CsCl-type ScAg
functional: r²SCAN
volume: 20.0 A^3/atom
experiment: volume 19.86 Å³/atom (diffraction)